DFT results

At the DD-RSH-CAM level, coesite (silica) in C2/c (+2% biaxial strain parallel to (100)) shows a calculated E$_g$ (direct) of 10.33 eV and a median optical excitation energy of 18.53 eV. In the lab, unstrained SiO2 (P42/mnm) shows an optical gap of 8.75 eV (single crystal, 290 K, optical absorption threshold).

At the vdW-DF3-opt2 level, Li2Ga2Se3Te in C2 (on the lattice of Li2Ga2S3Te) shows a calculated E$_g$ (direct) of 2.233 eV.

At the DFT-HSE06 level, BeCd$_4$Te$_5$ in I-4 shows a calculated E$_g$ (direct) of 2.032 eV.

At the DD-RSH-CAM level, C$_6$H$_9$N$_3$S$_2$ in P2$_1$ (external pressure of 1 GPa) shows a calculated E$_g$ (direct) of 4.050 eV.

At the M11 level, RbLaSe$_2$ in R-3m shows a calculated E$_g$ (direct) of 7.919 eV.

At the DFT-HSE06 level, Zr3Si3N8 in R3 shows a calculated E$_g$ (direct) of 3.610 eV.

At the DFT-PBEsol level, Ba$_2$Bi$_2$O$_5$ in P2$_1$/c ([010] axis strained by +1.5%, remaining dimensions unchanged) shows a calculated E$_g$ (direct) of 2.015 eV.

According to DFT-HSE06, r-BN in R3m has a calculated E$_g$ (direct) of 6.114 eV and a hole conductivity effective mass (directional harmonic mean) of 0.881 m_0. In the lab, BN (hexagonal layered, P63/mmc) shows a smallest direct gap of 6.36 eV (film, 300 K, photocurrent excitation spectroscopy).